Simulation summary

Within PET-MAD-S 1.6 (machine-learned potential), tetragonal Pt-Cd compound PtCd in P4/nmm, no. 129 is found to have a volume of 17.7 Å3/atom.
Within PBEsol, SnHfS2Se2 in C2 is found to have a volume of 27.1 Å3/atom.
Within HSE06+D3, monoclinic B2BrI5 in Pm, no. 6 (at 6 GPa) is found to have a length of lattice vector a of 6.338 Å, a b lattice parameter of 6.327 Å, a c-axis lattice parameter of 6.364 Å, a density of 5.514 g/cm³, a ⟨dNN⟩ of 2.034 Å and a minimum distance from Br to its nearest neighbors of 1.885 Å.
rhombohedral Mg3HgSe4 (magnesium mercury selenide) in R-3m, no. 166 was studied in PBEsol, where its volume equals 21.1 Å3/atom.
Within PBEsol, rhombohedral lithium indium sulfide (LiInS2) in R-3m, no. 166 is found to have a modulus of rigidity (Hill average) of 35.97 GPa, an aggregate Young's modulus Y (VRH) of 88.27 GPa, an elastic constant C11 of 125.6 GPa, an elastic constant C12 of 35.86 GPa and an elastic constant C13 of 24.07 GPa.
Within PET-OMat-S (machine-learned potential), Ta2NbSi6 in C222 is found to have a minimum optical phonon frequency ω_min at the Γ point (imaginary modes negative) of 113.9 1/cm.
trigonal KGeO6I in P312, no. 149 (ε_[1-100] = +1.2%, uniaxial) was studied in PBEsol0, where its computed lowest direct bandgap equals 5.730 eV, its ΔE vs. the undeformed cell equals 1.073 meV per atom and its uniaxial tensile stress (negative in compression) equals 2.006 GPa.
Within HSEsol, trigonal In2GaNSb2 in P3m1, no. 156 ((11-20)-plane biaxial strain: +3%) is found to have a density of states within about 0.2 eV of the Fermi energy of 0.141 states/eV per atom.
tetragonal TiNbSb (titanium niobium antimonide) in I4/mmm, no. 139 was studied in PBEsol, where its density of states within about 0.2 eV of the Fermi energy equals 0.710 states/eV per atom, its modulus of rigidity (Hill average) equals 31.26 GPa, its aggregate Young's modulus Y (VRH) equals 87.01 GPa, its elastic constant C11 equals 146.2 GPa, its elastic constant C12 equals 140.2 GPa and its elastic constant C13 equals 92.70 GPa.
Within r2SCAN, PdPt3Zn4 in P4/mmm is found to have a density of 14.04 g/cm³, a ⟨dNN⟩ of 2.650 Å, a length of lattice vector a of 2.872 Å, a c-axis lattice parameter of 13.67 Å and an average Pt-site bond length (first coordination sphere) of 2.790 Å.
cubic Mg3ZnO4 (magnesium zinc oxide) in Pm-3m, no. 221 (ε_[111] = -1.5%, uniaxial) was studied in r2SCAN, where its computed energy band gap equals 3.09 eV.
YRh2Sn in I4/mmm was studied in PET-OMAD-S (machine-learned potential), where its elastic constant C44 equals 67.89 GPa, its Poisson's ratio from the Hill-averaged bulk and shear moduli equals 0.336, its longitudinal sound velocity vl (polycrystalline) equals 4.746 km s⁻¹, its polycrystalline transverse sound velocity equals 2.358 km s⁻¹ and its ΘD (elastic) equals 303.0 K.
Within HSE06, tetragonal CdZnSi2Sb4 in I-4, no. 82 is found to have a computed energy band gap of 0.99 eV.
L10 NiFe in P4/mmm, no. 123 (uniaxial [100] strain of +3%, laterally clamped) was studied in LDA, where its net magnetization equals 1.49 μ_B/atom. Measurements on unstrained NiFe (alloy, Fm-3m) find a saturation moment per atom of 1.64 μB (magnetic induction).
Within PET-MAD-S 1.6 (machine-learned potential), trigonal CsGaAsH in P3m1, no. 156 is found to have a maximum zone-centre phonon frequency ω_max of the modelled cell of 1651 1/cm.
Within HSE06, orthorhombic Sc-Pt-Al compound Sc3Pt2Al in Immm, no. 71 is found to have a density of states within about 0.2 eV of the Fermi energy of 0.474 states/eV per atom, a modulus of rigidity (Hill average) of 41.63 GPa, an aggregate Young's modulus Y (VRH) of 111.4 GPa, a Poisson's ratio from the Hill-averaged bulk and shear moduli of 0.339, a longitudinal sound velocity vl (polycrystalline) of 4.596 km s⁻¹ and a polycrystalline transverse sound velocity of 2.271 km s⁻¹.
monoclinic W2S3O3 in C2/m, no. 12 was studied in r²SCAN+rVV10, where its volume equals 20.4 Å3/atom.
Within HSE06, monoclinic KO2Cl in C2/c, no. 15 is found to have a computed energy band gap of 4.70 eV.
rhombohedral CsNa2RhCl6 (cesium sodium rhodium chloride) in R-3, no. 148 was studied in PBEsol, where its modulus of rigidity (Hill average) equals 6.75 GPa, its aggregate Young's modulus Y (VRH) equals 17.49 GPa, its elastic constant C11 equals 29.88 GPa, its elastic constant C12 equals 11.42 GPa and its elastic constant C13 equals 7.24 GPa.
Within HSE06, In2N in P63mc is found to have a volume of 17.1 Å3/atom.
Within PBEsol, delafossite copper(I) aluminate in R-3m, no. 166 (ε_[0001] = -1%, uniaxial) is found to have a minimum optical phonon frequency ω_min at the Γ point (imaginary modes negative) of 150.9 1/cm, an orientation-averaged phonon thermal conductivity at 300 K of 60.59 W/(m K), a basal-plane (⊥ c) lattice thermal conductivity at T = 300 K of 55.02 W/(m K), a κL,c(300 K) of 71.74 W/(m K) and an isotopically pure lattice thermal conductivity κ_pure at 300 K, averaged over x, y and z of 61.49 W/(m K). Experimentally, unstrained CuAlO2 (delafossite, R-3m) has a thermal conductivity of 3.5 W/(m K) (298 K, bulk material).
tetragonal AgZn2GaS4 (silver zinc gallium sulfide) in I-42m, no. 121 was studied in HSE06, where its volume equals 20.8 Å3/atom.
Within optPBE-vdW, orthorhombic Mo-Cu-Ga compound Mo2CuGa in Pmmm, no. 47 is found to have a heat of formation of 0.12 eV per atom.
Within HISS, orthorhombic zinc metatitanate (ZnTiO3) in Cmc21, no. 36 (remark: doubtful) is found to have an effective mass of electrons of 2.34 mₑ.
Within HISS, cubic Mg-Ti-Cu-Zn compound MgTiCuZn in F-43m, no. 216 is found to have a density of states within about 0.2 eV of the Fermi energy of 0.373 states/eV per atom, a mean magnitude of the group velocity on the Fermi surface of 6.031 10⁵ m/s, a modulus of rigidity (Hill average) of 55.02 GPa, an aggregate Young's modulus Y (VRH) of 139.2 GPa, an elastic constant C11 of 142.1 GPa and an elastic constant C12 of 76.74 GPa.
Within r2SCAN, rhombohedral KGeBi in R3m, no. 160 is found to have a heat of formation of -0.25 eV per atom.
Within HSE06, tetragonal Nb-Ta-Mo compound Nb3TaMo4 in P4/mmm, no. 123 is found to have a computed energy band gap of 0.00 eV.
rhombohedral La-Ni-Zn-Al compound LaNiZnAl in R3m, no. 160 was studied in r2SCAN, where its e-ph resistivity at 300 K (I ∥ ab) equals 50.15 uOhm cm, its e-ph resistivity at 300 K (I ∥ c) equals 158.0 uOhm cm, its electron-phonon coupling constant λ equals 1.072 and its electronic mean free path at T = 300 K equals 3.328 nm.
trigonal NaTl2GaF6 (sodium thallium gallium fluoride) in P-3m1, no. 164 was studied in r2SCAN, where its effective mass of electrons equals 0.65 mₑ.
Within PBEsol, monoclinic K2AcSbSe4 in P2/m, no. 10 is found to have a heat of formation of -1.22 eV per atom.
BaMg in P4/mmm was studied in HSE06, where its volume equals 42.3 Å3/atom.
Within PET-OMAD-S (machine-learned potential), ReB2-type ruthenium diboride (ε_[0001] = -1%, uniaxial) is found to have a ΔE vs. the undeformed cell of 1.984 meV per atom and a uniaxial tensile stress (negative in compression) of -6.997 GPa.